First-principles data

1. Mo<sub>2</sub>NbTaSe<sub>8</sub>, 2D sheet: GGA-PBE mean density of states in a window of roughly ±0.2 eV centred on E<sub>F</sub> 0.602 states/eV per atom
2. TiCa<sub>2</sub>GeO<sub>6</sub> (#146): MACE-MPA-0 (machine-learned potential) (remark: without LO-TO splitting) maximum zone-center phonon frequency (no LO-TO splitting) 668 cm-1
3. ZnMg<sub>3</sub>O<sub>4</sub> (#221): revPBE+U+D3(BJ)-ATM calculated lowest direct bandgap 3.521 eV
4. CsRbW4S12 (F-43m): GGA-PBEsol mean density of states in a window of roughly ±0.4 eV centred on E<sub>F</sub> 0.478 states/eV per atom
5. Ba2N (R-3m), at 1 GPa: revPBE mean density of states in a window of roughly ±0.2 eV centred on E<sub>F</sub> 0.624 states/eV per atom, mean Fermi velocity ⟨v<sub>F</sub>⟩ 2.788 10⁵ m/s
6. Zn<sub>2</sub>Mg<sub>3</sub>O<sub>5</sub> (#166): GGA-PBEsol softest optical mode frequency at q = 0 (negative if unstable) 91.89 cm-1
7. ZrSe2 (P-3m1), -2% uniaxial strain along [1-100]: HSE (remark: doubtful: the step to a band edge, which was taken from another method's bands, may not hold here) calculated E<sub>gap</sub> 0.52 eV; vs experiment: unstrained ZrSe2 (C6 (CdI2 type), P-3m1): optical gap 1.2 eV (298 K)
8. Ti<sub>2</sub>CaSrO<sub>6</sub> (#65), +2% biaxial strain in the (001) plane, other dimensions held: rigid-ion Morse (force field) E<sub>strained</sub> − E<sub>unstrained</sub> 10.28 meV/atom, direction-averaged in-plane stress σ<sub>ip</sub> (positive for tension) 6.710 GPa
9. Mo<sub>2</sub>SeTe<sub>3</sub> (#156), P3m1 order with 20% unlike pairs: rev-vdW-DF2 energy difference ΔE with respect to the P-3m1 arrangement having 20% dissimilar-atom pairs -1.216 meV/atom
10. Fe<sub>5</sub>Mn (#10): GGA-PBEsol net magnetic moment μ 1.87 μB/atom
11. AgMnAsO4 (P-1): r²SCAN net magnetic moment μ 0.00 μB/atom
12. NiAs-type molybdenum mononitride: PET-OMat-S (machine-learned potential) softest optical mode frequency at q = 0 (negative if unstable) 155.6 cm-1
13. 3R-copper indium oxide, +1% biaxial strain in the (10-10) plane: GGA-PBEsol lattice strain perpendicular to the (10-10) planes -1.018 %
14. WMoS4 (P-6m2), -1.5% biaxial strain in the (0001) plane: LDA calculated lowest direct bandgap 1.716 eV; vs experiment: unstrained Mo0.5W0.5S2 (alloy, P63/mmc): smallest direct gap 1.86 eV (300 K, A exciton transition energy, exciton binding not added)
15. θ-tantalum(III) nitride (#187): PET-MAD-S 1.6 (machine-learned potential) cell volume per atom 10.7 Å³/atom; vs experiment: volume 10.78 Å³/atom (diffraction)
16. AlGaSb<sub>2</sub> (#8): r²SCAN shortest center-to-vertex distance in the Ga coordination polyhedron 2.657 Å, distance from gallium to the furthest atom in its first coordination sphere 2.664 Å